crystal, space group, case, theory, remark, result, experiment
L10 FeNi, "P4/mmm, #123", applied [001]–[100] shear of +1.2%, DFT-LDA, -, magnetization M 1.47 Bohr magnetons per atom, "unstrained FeNi (alloy, Fm-3m): saturation moment per atom 1.64 μB (magnetic induction)"
lutetium scandium aluminum nitride (LuSc2AlN4), "R3m, #160", -, PET-OMAD-S (machine-learned potential), -, B0 193 GPa, -
Mg-Mo-Cu compound MgMoCu2, "P4/mmm, #123", -, HSE, -, density of electronic states g(E) within roughly 0.2 eV on either side of the Fermi level 0.319 states/eV per atom; average Fermi velocity 8.054 10⁵ m/s, -
Ba-Y-Li-Ag compound Ba2Y2LiAg3, "I4mm, #107", -, LAK, -, density of electronic states g(E) within roughly 0.2 eV on either side of the Fermi level 0.877 states/eV per atom, -
InB3P2Sb2, "P-4m2, #115", -, PET-OMat-S (machine-learned potential), -, B0 91 GPa, -
HfSeH2, "R3m, #160", -, HSE, -, calculated minimum direct band gap 1.317 eV, -
InFeB2O6, R-3, "+2% uniaxial strain along [11-20], other dimensions held", HSE, not the ground state, mean nearest-neighbour distance 1.523 Å; shortest B–neighbor distance in the first coordination shell 1.377 Å; distance from boron to the furthest atom in its first coordination sphere 1.380 Å, -
NiPd3Co4, C222, -, GGA-PBEsol, -, calculated band gap 0.00 eV, -
scandium indium aluminum nitride (Sc3In2Al2N7), "R-3m, #166", +2% biaxial strain parallel to (0001), PBE0, -, calculated band gap 2.48 eV, -
thorium arsenide (Th3As4), "R-3m, #166", -, PET-OMat-S (machine-learned potential), -, B0 69 GPa, -
Ag2GeS2Te, Cmc21, -, v2-sregTM, -, hole conductivity effective mass (directional harmonic mean) 0.240 mₑ, -
Ca2Mg2Se3S, Amm2, -, DFT-LDA, -, mean clamped-ion dielectric constant 5.628; isotropically averaged refractive index n(λ → ∞) 2.372, -